DFT results

With r²SCAN+U, we obtain for Cm2MoO6 [P212121] an atomic volume of 13.7 Å³ per atom.
With HSE06, we obtain for rhombohedral AlRhO3 [R3c, #161] an atomic volume of 9.5 Å³ per atom.
Calculations on RbKCuP [Pbcm] with r²SCAN+rVV10 yield an atomic volume of 26.9 Å³ per atom.
With r²SCANh, we obtain for triclinic Mg4TiN4 [P-1, #2] an atomic volume of 11.8 Å³ per atom.
With HSE06, we obtain for pyrochlore Bi2Sn2O7 [Fd-3m] an atomic volume of 13.5 Å³ per atom.
Calculations on pyrite-type MgSe2 with r²SCAN+rVV10 yield an atomic volume of 22.3 Å³ per atom.
Calculations on Sr2Mg2CuAs3 [P63/mmc] with r²SCAN+rVV10 yield an atomic volume of 23.6 Å³ per atom.
Calculations on monoclinic ScTi3Sn7SbO16 [C2/m, #12] with PBEsol yield an atomic volume of 15.3 Å³ per atom.
With r²SCAN, we obtain for rhombohedral Mg3Ni4ScTi8O24 [R-3, #148] an atomic volume of 10.2 Å³ per atom.
Calculations on Ag3MgAu6Al2O6 [Cm] with r²SCAN yield an atomic volume of 13.4 Å³ per atom.
Calculations on tetragonal PdSe [P4_2/mbc, #135] with HSE06 yield an atomic volume of 19.9 Å³ per atom. Measurements on it find a volume of 19.50 Å³/atom (153 K, diffraction).
With r²SCAN, we obtain for orthorhombic BaMn2AsN [Cmcm, #63] an atomic volume of 18.8 Å³ per atom.
With r²SCAN, we obtain for Hf12TlPbGe4C6 [P-6] an atomic volume of 16.5 Å³ per atom.
With r²SCAN, we obtain for orthorhombic TiIr2 [Cmmm, #65] an atomic volume of 14.5 Å³ per atom.
With rev-vdW-DF2, we obtain for TiTaSe4 [P2/m] an atomic volume of 21.8 Å³ per atom.
With r²SCAN, we obtain for orthorhombic BeAl4P4Se [Pmn2_1, #31] an atomic volume of 19.9 Å³ per atom.
With r²SCAN, we obtain for ZnGe2P2 [I41/amd] an atomic volume of 20.6 Å³ per atom.
Calculations on trigonal Pt3CuSn6 [P-3m1, #164] (non-spin-polarized) with r²SCAN yield an atomic volume of 21.6 Å³ per atom.
With r²SCAN+D4, we obtain for monoclinic As2Se3 [Cc, #9] an atomic volume of 29.0 Å³ per atom. When As2Se3 (P21/c) is measured, the volume is 25.62 Å³/atom (diffraction).
Calculations on rhombohedral RbLiIn2F6 [R3m, #160] with r²SCAN+rVV10 yield an atomic volume of 14.4 Å³ per atom.
With r²SCAN+rVV10, we obtain for monoclinic Cs8Mg3Cd9Te4S12 [Pc, #7] an atomic volume of 31.0 Å³ per atom.
With r²SCAN, we obtain for rhombohedral SrHf2TiN4 [R-3m, #166] an atomic volume of 12.3 Å³ per atom.
With r²SCANh, we obtain for Ba6SrZnSn8O24 [Amm2] an atomic volume of 13.8 Å³ per atom.
With r²SCAN+rVV10, we obtain for LiIn5Se4S4 [F-43m] an atomic volume of 24.3 Å³ per atom.
Calculations on trigonal Ge17Se2 [P-3m1, #164] with r²SCAN+rVV10 yield an atomic volume of 23.0 Å³ per atom.
Calculations on trigonal Zr2AgH3 [P-3m1, #164] with r²SCAN yield an atomic volume of 12.1 Å³ per atom.
Calculations on trigonal NiGa2S4 [P-3m1, #164] with r²SCAN+rVV10 yield an atomic volume of 19.4 Å³ per atom.
Calculations on TaRh2B2 [P3121] with r²SCAN yield an atomic volume of 12.2 Å³ per atom.
Calculations on cubic InGa7Sb8 [F-43m, #216] with r²SCAN+rVV10 yield an atomic volume of 29.2 Å³ per atom.
With r²SCAN, we obtain for tetragonal KIr4Zn2As2 [P4/mmm, #123] an atomic volume of 18.0 Å³ per atom.
Calculations on tetragonal Pb2ZrO4 [P4_2/mbc, #135] with HSE06 yield an atomic volume of 18.4 Å³ per atom.
With r²SCAN, we obtain for rhombohedral Li2Hf3Te7 [R3, #146] an atomic volume of 29.9 Å³ per atom.